r2SCAN-L predicts that CsCl-type BrTl has an enthalpy of formation of -0.98 eV per atom. As measured, it has a formation enthalpy of -41.5 kcal/mol (298 K).
r2SCAN predicts that thiospinel CuS4V2 has an enthalpy of formation of -1.01 eV per atom.
BEEF-vdW, with its ensemble's spread gives B2 PdAl [Pm-3m] an enthalpy of formation of -0.83 eV per atom. Experimentally, PdAl (phase not stated) has a formation enthalpy of -180 kJ/mol.
r2SCAN's gap plus its shift to 300 K, by r2SCAN's harmonic phonons, and in part a learned potential's expansion of a structure that it relaxed and DFT didn't gives corundum-type O3Rh2 (geometry optimized with r2SCAN) a theoretical E_gap of 0.83 eV. When it is measured, the band gap is 1.4 eV (I).
vdW-DF-cx predicts that full-Heusler MnPd2Sn has a length of lattice vector a of 6.337 angstrom. As measured, MnPd2Sn (Fm-3m) has a = 6.38 Å (L21, 298 K).
PBE predicts that marcasite-type CrSb2 has a longitudinal sound velocity of 4.32 km s⁻¹, a v_T of 2.55 km s⁻¹ and a Debye temperature T_D of 293 K. Measurements on CrSb2 (Pnnm) find a Debye temperature of 281 K (orthorhombic marcasite, single crystal, calorimetric, heat capacity).
BEEF-vdW gives zinc-blende GaSb a longitudinal sound velocity of 3.87 km s⁻¹, a v_T of 2.31 km s⁻¹ and a Debye temperature T_D of 241 K. Experiment gives it a longitudinal speed of sound of 4.3 km/s, a transverse speed of sound of 2.52 km/s and a Debye temperature of 266 K (referred to 0 K).
r2SCAN gives LiLuF4 [I41/a] a volume of 11.5 Å³/atom.
r2SCAN predicts that KO3Ta [Pm-3m, No. 221] has a crystal cohesive energy of 6.37 eV per atom.
HSE06+D3 gives Cl4Cs2Hg [Pnma, No. 62] a length of lattice vector a of 9.824 angstrom, a cell parameter along the b axis of 7.445 angstrom and a unit-cell parameter c of 13.206 angstrom. In experiments on Cl4Cs2Hg (Pnma), a = 9.773, b = 7.528, c = 13.373 Å (diffraction, on the paper's own axes).
an optimally tuned hybrid with spin-orbit coupling gives Ga2S4Sr [Fddd, No. 70] (geometry optimized with r2SCAN) a theoretical smallest valence-to-conduction band separation at the same k-point of 4.72 eV.
LAK gives B6Pr [Pm-3m, No. 221] a length of lattice vector a of 4.156 angstrom. When it is measured, a = 4.12 Å (D2_1 (CaB6 type)).
AM05 gives CsCl-type CoZr a length of lattice vector a of 3.134 angstrom. Experimentally, it has a = 3.194 Å (diffraction).
r2SCANh gives corundum-type Mg4Ta2O9 [P-3c1] (remark: the highest polar mode's) a long-wavelength transverse optical (TO) phonon frequency of 778 cm^-1.
RPBE gives spinel Cr2O4Zn a K_0 of 162 GPa. Measurements on Cr2O4Zn (Fd-3m) find a bulk modulus of 183.1 GPa (spinel).
r2SCANh gives tetragonal MoO4Sr (geometry optimized with r2SCAN) a theoretical E_gap of 5.01 eV.
r2SCAN+D4 gives cubic CdF2 an enthalpy of formation of -2.52 eV per atom. When it is measured, the formation enthalpy is -690 kJ/mol (298 K).
MS2 predicts that Cr3C2 [Pnma] has a volume of 8.8 Å³/atom. As measured, Cr3C2 (Pnma) has a volume of 8.98 Å³/atom (diffraction).
HSE06 gives γ'-CMo [P63/mmc, No. 194] a length of lattice vector a of 3.004 angstrom and a unit-cell parameter c of 10.470 angstrom. In the lab, it shows a = 2.932, c = 10.97 Å (γ', TiAs type, 298 K).
optB88-vdW predicts that Cu2Mg Laves phase has a volume of 14.5 Å³/atom. As measured, it has a volume of 14.42 Å³/atom (diffraction).
optB86b-vdW gives H9K2Re [P-62m, No. 189] a length of lattice vector a of 9.443 angstrom and a unit-cell parameter c of 5.472 angstrom. In experiments on it, a = 9.61, c = 5.51 Å (single crystal, X-ray diffraction).
PBE predicts that As2K3S8Sm [C2/c, No. 15] has a volume of 29.6 Å³/atom. In the lab, it shows a volume of 27.49 Å³/atom (220 K, diffraction).
r2SCAN+rVV10 predicts that Er [P63/mmc] has a K_0 of 46 GPa. Measurements on it find a bulk modulus of 44.4 GPa (hcp, 300 K).
r2SCAN with independent particles and r2SCAN's gap, at 589 nm gives cubic perovskite F3KMg (geometry optimized with r2SCAN) an index of refraction of 1.44 and a Δn of 0.000. When F3KMg (Pm-3m) is measured, the refractive index is 1.404 (at 632.8 nm).
PBEsol gives calcite (CCaO3) a length of lattice vector a of 4.994 angstrom and a unit-cell parameter c of 16.881 angstrom. When it is measured, a = 4.99, c = 17.06 Å (calcite).
PBE+D3 predicts that hexagonal CdSe (remark: the highest polar mode's) has a long-wavelength transverse optical (TO) phonon frequency of 168 cm^-1. When it is measured, the zone-centre TO phonon is 171 cm⁻¹ (wurtzite, A1, Raman spectroscopy).
revPBE predicts that LuCo3B2 [P6/mmm] has a length of lattice vector a of 4.975 angstrom and a unit-cell parameter c of 3.028 angstrom. Experiment gives it a = 4.959, c = 3.035 Å (298 K).
revPBE predicts that CeRu4Sb12 [Im-3, No. 204] has an elastic modulus C33 of 186 GPa, an elastic modulus C44 of 44.3 GPa and an elastic modulus C66 of 44.3 GPa.
vdW-DF2 gives wolframite InO4Ta a volume of 13.1 Å³/atom. As measured, it has a volume of 11.98 Å³/atom (diffraction).
RPBE predicts that Cl2NbS2 [C2/m, No. 12] (remark: it relaxed far from the starting structure) has an enthalpy of formation of -0.98 eV per atom.
HSE06 predicts that rock-salt AsYb has a spin moment at the Yb site of 0.96 Bohr magnetons. Experiment gives it an ordered moment of 0.85 μB (for Yb).
DD-r2SCANH with spin-orbit coupling gives La2O2Te [I4/mmm, No. 139] (geometry optimized with r2SCAN) a theoretical smallest valence-to-conduction band separation at the same k-point of 3.26 eV.